According to PBE+U, K2MnSe2O6 (space group R-3m) has a highest spin moment of any atom of 4.640 μB.

According to PBE+U, Al3Eu2CaGe3 (space group P6_3/mmc, hexagonal) has a highest spin moment of any atom of 6.720 μB.

At the PBEsol level, Mn4Li12SO11 (space group Amm2, orthorhombic) ((010) biaxial strain, ε = +1%) (remark: not the ground state) shows a highest spin moment of any atom of 2.902 μB, an energy difference ΔE with respect to the unstrained lattice of 0.978 meV atom⁻¹ and a direction-averaged in-plane stress σip (positive for tension) of 1.502 GPa.

According to r2SCAN, FeMnLi14O9 (space group P1, triclinic) has a highest spin moment of any atom of 4.320 μB.

According to PBE, FePt (space group Pm-3m, cubic) (at the lattice parameters of CoFe) has a highest spin moment of any atom of 2.469 μB. In experiments on unstrained FePt (CuAuI type, P4/mmm), the ordered moment is 2.8 μB (for Fe, 300 K, ordered, moment parallel to c, neutron diffraction).

According to PBE, Al8Ni4Y (space group I4/mmm, tetragonal) has a highest spin moment of any atom of 0.000 μB.

According to PBEsol, PtCoK2F6 (space group P4/mmm, tetragonal) has a highest spin moment of any atom of 2.441 μB.

According to HSE06, a sheet of CrBi2S2Te2 has a highest spin moment of any atom of 3.904 μB.

At the PBEsol level, CeSrH6 (space group R-3m, rhombohedral) (strained +1.12% in shear between [0001] and [1-100]) shows a highest spin moment of any atom of 0.147 μB, an energy difference ΔE with respect to the unstrained lattice of 0.152 meV atom⁻¹ and a shear stress component of 0.442 GPa.

According to HSEsol, a sheet of VSe2 (remark: doubtful) has a highest spin moment of any atom of 1.378 μB.

According to PBEsol, Mn4LiNaS8 (space group F-43m, cubic) ((110) biaxial strain, ε = -1%) has a highest spin moment of any atom of 2.514 μB, an energy difference ΔE with respect to the unstrained lattice of 0.918 meV atom⁻¹ and a direction-averaged in-plane stress σip (positive for tension) of -0.806 GPa.

At the PBE+U level, MnBaGe3O9 (space group P-6c2, hexagonal) shows a highest spin moment of any atom of 3.060 μB.

At the r2SCAN level, CoNa4KO4 (space group Pmn2_1, orthorhombic) shows a highest spin moment of any atom of 2.920 μB.

At the PBE level, MoTiSr2O6 (space group I4/m, tetragonal) (under uniaxial strain of -4.5% in the [100] direction) (remark: doubtful) shows a highest spin moment of any atom of 0.000 μB.

According to PBEsol, cubic VBaO3 (remark: doubtful) has a highest spin moment of any atom of 0.306 μB.

At the r2SCAN level, Co3CaGe4O12 (space group C2, monoclinic) shows a highest spin moment of any atom of 2.720 μB.

According to BLYP, NaFeO2 (sodium ferrite) (space group C2/m, monoclinic) has a highest spin moment of any atom of 3.833 μB. Experimentally, NaFeO2 (β, Pna21) has an ordered moment of 4.2 μB (for Fe, 290 K).

At the PBE level, Sn3Al2V (space group C222_1, orthorhombic) shows a highest spin moment of any atom of 1.040 μB.

According to rSCAN, MnPSe3 (manganese phosphorus triselenide) (space group R-3, rhombohedral) (8 GPa) has a highest spin moment of any atom of 4.078 μB. Experimentally, MnPSe3 (R-3) at ambient pressure has an ordered moment of 4.74 μB (for Mn, 4.2 K, neutron powder diffraction).

At the PBE level, Fe2PtBC (space group Cmcm) shows a highest spin moment of any atom of 1.490 μB.

At the HSE06 level, Cr3MoO8 (space group Cmmm, orthorhombic) (6 GPa) shows a highest spin moment of any atom of 2.764 μB.

At the r2SCAN level, Fe2Cr2Sc2O9 (space group Pbam, orthorhombic) shows a highest spin moment of any atom of 4.030 μB.

At the PBEsol level, MnLi2N2 (space group P-3m1, trigonal) (under uniaxial strain of -0.75% in the [1-100] direction) shows a highest spin moment of any atom of 2.479 μB, an energy difference ΔE with respect to the unstrained lattice of 0.448 meV atom⁻¹ and a uniaxial stress (+ tensile, − compressive) of -2.361 GPa.

According to LDA, spinel manganese thiochromite (space group Fd-3m, cubic) (remark: not the ground state) has a highest spin moment of any atom of 4.001 μB. Measurements on MnCr2S4 (Fd-3m) find an ordered moment of 4.7 μB (powder, for Mn, 4.2 K, neutron diffraction).